formula  symmetry  system  method  remark  result  observed
barium titanium lead oxide Ba$_{2}$TiPbO$_{6}$  Fm-3m, no. 225  -  TASK  doubtful  hole mass (harmonic mean over directions) 1.238 m_e  -
ordered CdSe$_{0.5}$Te$_{0.5}$  P3m1, no. 156  at 4 GPa  PET-OMAD-S (machine-learned potential)  -  lowest optical phonon at the zone centre (negative if imaginary) 17.11 cm⁻¹  -
AlF3  Pm-3m  -3% biaxial strain in the (001) plane  LDA  -  volume 10.8 Å³/atom  unstrained AlF3 (R-3c): volume = 10.92 Å³/atom (diffraction)
Ru3Rh  R-3m  -  GGA-PBE  -  formation energy 0.07 eV/atom  -
Bi$_{2}$Te$_{3}$ (dibismuth tritelluride)  -  2D slab, +1% biaxial strain in its plane  PET-OMat-S+D3(BJ) (machine-learned potential)  -  energy relative to the unstrained cell 1.225 meV/atom; mean in-plane stress, positive in tension 0.591 N/m  -
2H-SiC  P63mc  +2% biaxial strain in the (11-20) plane  GGA-PBEsol  without LO-TO splitting  highest zone-center phonon frequency 786 cm-1  unstrained SiC (3-layer polytype, F-43m): highest zone-centre phonon = 795 cm⁻¹ (Raman)
vanadium tungsten molybdenum selenide V$_{2}$WMoSe$_{8}$  P-6m2, no. 187  -  GGA-PBE  doubtful: it includes the strain energy of another functional's geometry  formation energy -0.65 eV/atom  -
Al1 As1 Ga3 Sb3  Amm2, no. 38  -  LDA  -  volume 26.8 Å³/atom  -
MnRu3  P4/mmm  -  PET-OMat-S (machine-learned potential)  -  lowest optical phonon at the zone centre (negative if imaginary) 118.2 cm⁻¹  -
LiScMn2O4  P4/mmm  -  GGA-PBE  not the ground state  net magnetic moment 0.80 μB/atom  -
indium gallium aluminum nitride InGa$_{4}$AlN$_{6}$  P3m1, no. 156  -2% uniaxial strain along [0001]  GGA-PBEsol  -  volume 11.7 Å³/atom  -
Hf2 N8 Si3 Zr1  P1, no. 1  -  GGA-PBEsol  -  longest distance from Zr to its first shell of neighbours 2.214 Å  -
ordered Sc$_{0.8}$Al$_{0.2}$N  I4/mmm, no. 139  at 7.5 GPa  CHGNet 0.3.0 (machine-learned potential)  -  lowest optical phonon at the zone centre (negative if imaginary) -149.3 cm⁻¹  -
lithium ruthenium silicide LiRu$_{3}$Si$_{2}$  P6/mmm, no. 191  -  r²SCAN  doubtful: it includes the strain energy of another functional's geometry  formation energy -0.09 eV/atom  -
ordered Sc$_{0.6}$Al$_{0.4}$N  R-3m, no. 166  -0.5% uniaxial strain along [0001]  GGA-PBEsol  -  energy relative to the unstrained cell 0.404 meV/atom; uniaxial stress, positive in tension -2.376 GPa  -
Mg2SnSiO6  R3  -  LAK  -  mean electron effective mass 0.39 m_e  -
copper gold oxide CuAuO$_{2}$  R-3m, no. 166  at 8 GPa  BLYP  doubtful: the run may have ended in a false, metastable or unconverged electronic or spin state  net magnetic moment 0.00 μB/atom  -
Li3Ag  Fm-3m  -  WC  -  volume 16.2 Å³/atom  -
Au3 S1 Se3 V1  R3m, no. 160  -  RPBE  doubtful: it includes the strain energy of another functional's geometry  formation energy -0.26 eV/atom  -
Li-Au-Zn-Cd compound Li$_{2}$AuZnCd$_{4}$  R3m, no. 160  -  RPBE  -  density of states within about 0.2 eV of the Fermi level 0.281 states/eV per atom  -
CuH (cuprous hydride)  P6$_{3}$mc, no. 186  -  vdW-DF  -  computed smallest direct gap 1.946 eV  -
Mo-Pt-Al compound Mo$_{6}$PtAl  Pm-3, no. 200  +2.25% uniaxial strain along [111]  GGA-PBEsol  -  density of states within about 0.2 eV of the Fermi level 0.542 states/eV per atom; energy relative to the unstrained cell 6.007 meV/atom; uniaxial stress, positive in tension 5.828 GPa  -
Al4 As2 N1 P1  Cm, no. 8  -  r²SCAN  -  mean electron effective mass 0.18 m_e  -
Ge1 Si3 Sn2  I-4m2, no. 119  +2.25% shear strain between [001] and [110]  MACE-MPA-0 (machine-learned potential)  -  energy relative to the unstrained cell 1.400 meV/atom; shear stress 0.783 GPa  -